Simulation summary

| formula | space group | case | theory | remark | result | measured |
|---|---|---|---|---|---|---|
| monoclinic SiC (silicon carbide) | C2 | - | r2SCAN | - | lattice constant a 10.44 Å; lattice constant b 4.419 Å; lattice constant c 5.758 Å; density 3.113 g/cm³; mean distance to the nearest neighbour 1.795 Å; β of the conventional cell 105.0 ° | SiC (6H, P63mc): density = 3.211 g/cm³ (293 K) |
| tetragonal MgBaSi | P4/nmm | - | WC | - | volume 27.5 Å³ per atom | volume = 27.88 Å³/atom (diffraction) |
| rhombohedral HgCa2B2O6 | R-3m | - | MACE-MPA-0 (machine-learned potential) | - | volume 13.0 Å³ per atom | - |
| Ge9Si5 | R3m | - | GFN1-xTB (tight binding) | - | lowest optical phonon at the zone centre (negative if imaginary) 34.60 cm⁻¹ | - |
| 4H-germanium carbide | P63mc | - | PBEsol | - | volume 11.9 Å³ per atom | - |
| Mn2FeNi | P4/mmm | +1.5% biaxial strain in the (100) plane | PBEsol | doubtful | density of states within about 0.2 eV of the Fermi level 1.405 states/eV per atom; mean Fermi velocity 2.590 10⁵ m/s; energy relative to the unstrained cell 5.984 meV/atom; mean in-plane stress, positive in tension 6.031 GPa | - |
| KLaHfZrO6 | I-4 | - | MACE-MPA-0 (machine-learned potential) | without LO-TO splitting | highest zone-center phonon 738 cm⁻¹ | - |
| cubic Ca2Sn | Fm-3m | - | PBEsol | - | bulk modulus 33 GPa | - |
| PbZnNCl | P3m1 | -1.5% biaxial strain in the (0001) plane | rev-vdW-DF2 | - | volume 22.2 Å³ per atom | - |
| inverse spinel magnesium gallate | Imma | -2.4% uniaxial strain along [010] | r2SCAN | - | longest distance from Ga to its first shell of neighbours 1.998 Å; mean transverse strain 0.645 % | - |
| CdZn5S3Se3 | P3m1 | +2.25% shear strain between [1-100] and [11-20] | GLLB-SC | - | electron effective mass 0.15 electron masses | - |
| 2H-gallium arsenide | - | -2.4% biaxial strain in the (0001) plane | GFN1-xTB (tight binding) | - | lowest optical phonon at the zone centre (negative if imaginary) 44.41 cm⁻¹ | - |
| tetragonal Ti2PbSrO6 | P4/mmm | - | LAK | - | formation energy -3.08 eV per atom | - |
| tetragonal ZrHfSi2O8 | I-4m2 | - | LDA | - | calculated smallest direct gap 5.112 eV | - |
| rhombohedral WVCO | R3m | - | PET-OMAD-S (machine-learned potential) | - | shear modulus (Hill average) 36.67 GPa; Young's modulus (Hill average) 103.8 GPa; elastic constant C11 248.8 GPa; elastic constant C12 172.3 GPa; elastic constant C13 189.9 GPa; elastic constant C33 247.5 GPa | - |
| cubic Zn2PdLi | Fm-3m | at 5 GPa | r2SCAN | - | bulk modulus 124 GPa | - |
| Ti2NiSi6 | I4/mmm | - | PBEsol | - | formation energy -0.44 eV per atom | - |
| rhombohedral TlSbO3 | R-3 | - | MS2 | - | hole mass (harmonic mean over directions) 2.346 m_e | - |
| tetragonal MnVP | P4/nmm | - | PET-OMat-S (machine-learned potential) | - | formation energy -0.71 eV per atom | - |
| rutile zinc fluoride | P42/mnm | - | PBE | doubtful: it relaxed to a cell whose proportions differ from the given one's by over 8% | volume 12.2 Å³ per atom | volume = 11.55 Å³/atom (diffraction) |
| GaTe | - | sheet | HSEsol | - | calculated band gap 2.17 eV | - |
| hexagonal TaC (tantalum carbide) | P63/mmc | - | PET-MAD-S 1.6 (machine-learned potential) | - | shear modulus (Hill average) 107.7 GPa; Young's modulus (Hill average) 281.4 GPa; energy relative to the rocksalt structure 105.3 meV/atom | TaC (Fm-3m): shear modulus = 221 GPa, Young's modulus = 560 GPa |
| monoclinic LuAlO3 (LuAP) | Cm | - | rSCAN | doubtful: it includes the strain energy of another functional's geometry | formation energy -3.41 eV per atom | - |
| tetragonal TiZrCa2O6 | P4/mmm | at 6 GPa | rigid-ion Morse (force field) | - | volume 12.5 Å³ per atom | - |